First-principles data

We ran MVS on Li2MgSnTe4 (#82) (under 3 GPa pressure) and found that its calculated lowest direct band-gap energy E_dir is 2.549 eV. We ran DFT-LDA on BPSi2 (#122) (uniaxial strain ε = +2.4% along [100]) (remark: doubtful: the gap is so narrow that the bands may be crossed or inverted) and found that its calculated lowest direct band-gap energy E_dir is 0.122 eV. When Cd2HgZnSe3S (Pmm2) (+2.4% biaxial strain in the (001) plane, other dimensions held) is calculated with HSE06 hybrid DFT, the calculated lowest direct band-gap energy E_dir is 1.059 eV, the E(ε) − E(0) is 10.46 meV atom⁻¹ and the mean biaxial stress (tension positive) is 2.494 GPa. We ran r2SCANh on KYTe2 (R3m) and found that its calculated lowest direct band-gap energy E_dir is 2.998 eV. When LiGaSSe (I212121) (-3% biaxial strain in the (010) plane) is calculated with PBEsol+D3, the calculated lowest direct band-gap energy E_dir is 2.547 eV. When N3SbZn2 (#36) (lattice fixed to that of Zn2PN3) is calculated with MS-PBEl, the calculated lowest direct band-gap energy E_dir is 0.742 eV. As measured, N3SbZn2 (alloy, P63mc) has a band gap of 1.55 eV (film, 4.25 K, near-band-edge photoluminescence). When BiMgNa (#166) is calculated with DFT-LDA (remark: doubtful: the gap is so narrow that the bands may be crossed or inverted), the calculated lowest direct band-gap energy E_dir is 0.132 eV. When Cd2S4Se3Zn5 (#160) is calculated with B3LYP, the calculated lowest direct band-gap energy E_dir is 1.976 eV. We ran HSE06 hybrid DFT on AgCaYF6 (P3) and found that its calculated lowest direct band-gap energy E_dir is 5.717 eV. When BrCl4IRb2S (#107) is calculated with HSE06 hybrid DFT, the calculated lowest direct band-gap energy E_dir is 2.413 eV. When CdMg2O8Ti2Zn (#44) is calculated with optB86b-vdW, the calculated lowest direct band-gap energy E_dir is 2.293 eV. We ran LMBJ on CaMgSe2 (#63) (lattice fixed to that of CaMgS2) and found that its calculated lowest direct band-gap energy E_dir is 3.160 eV. We ran HSE06+D3(BJ) on Hf2S10Sn3 (#164) and found that its calculated lowest direct band-gap energy E_dir is 2.389 eV. We ran HSE06 hybrid DFT on Al2C2Ca (#164) and found that its calculated lowest direct band-gap energy E_dir is 2.766 eV. When IrLiTe2 (#166) is calculated with DSH, the calculated lowest direct band-gap energy E_dir is 1.672 eV. When AgInMg2Te4 (#121) is calculated with HSE06 hybrid DFT, the calculated lowest direct band-gap energy E_dir is 2.024 eV and the orientationally averaged effective hole mass (harmonic average) is 0.325 mₑ. When N3WY (#161) (under 5 GPa pressure) is calculated with DSH+SOC, the calculated lowest direct band-gap energy E_dir is 2.332 eV. When Mg2SSe (#166) ((0001)-plane biaxial strain: +1%, cell clamped out of plane) is calculated with evGW0@r2SCAN, the calculated lowest direct band-gap energy E_dir is 4.406 eV. We ran TM on O2S2Sb4SeTe (#8) (uniaxial strain ε = +1% along [010]) and found that its calculated lowest direct band-gap energy E_dir is 0.815 eV. We ran TPSSh on CuAu-ordered CuInS2 and found that its calculated lowest direct band-gap energy E_dir is 0.787 eV. When CuInS2 (chalcopyrite, I-42d) is measured, the band gap is 1.5 eV (298 K). When stannite Cu2HgSnSe4 (I-42m) (+3% shear strain between [001] and [110]) is calculated with HSE06 hybrid DFT, the calculated lowest direct band-gap energy E_dir is 0.281 eV. As measured, unstrained Cu2HgSnSe4 (tetragonal, I-42m) has a band gap of 0.17 eV. We ran HSE12s on wurtzite BeS (P63mc) (at 8 GPa) and found that its calculated lowest direct band-gap energy E_dir is 6.303 eV. When BeCs4Sb2 (#166) (lattice fixed to that of Cs4BeAs2) is calculated with v2-sregTM, the calculated lowest direct band-gap energy E_dir is 1.531 eV. We ran optB86b-vdW on H4S3SeSr2 (#8) (uniaxial strain ε = -1% along [001]) and found that its calculated lowest direct band-gap energy E_dir is 3.398 eV. When Au3FrS2 (#164) is calculated with r2SCAN meta-GGA, the calculated lowest direct band-gap energy E_dir is 2.674 eV. When CdMgTe3Zn (#186) is calculated with HSE06 hybrid DFT, the calculated lowest direct band-gap energy E_dir is 1.910 eV. We ran rev-vdW-DF2 on AgP2 (#14) ((100)-plane biaxial strain: +2%, cell clamped out of plane) and found that its calculated lowest direct band-gap energy E_dir is 0.635 eV. When HgPbS2 (#115) (under 2 GPa pressure) is calculated with rVV10, the calculated lowest direct band-gap energy E_dir is 0.879 eV. When Ga2B4As3Sb3 (P3m1) is calculated with DFT-LDA, the calculated lowest direct band-gap energy E_dir is 0.208 eV. We ran B3PW91 on AgCaSbSr (#216) (remark: doubtful) and found that its calculated lowest direct band-gap energy E_dir is 0.587 eV. When S3Se3SnZr2 (#156) is calculated with HSEsol, the calculated lowest direct band-gap energy E_dir is 1.961 eV. When O4SnTi (#65) is calculated with GLLB-SC, the calculated lowest direct band-gap energy E_dir is 3.843 eV.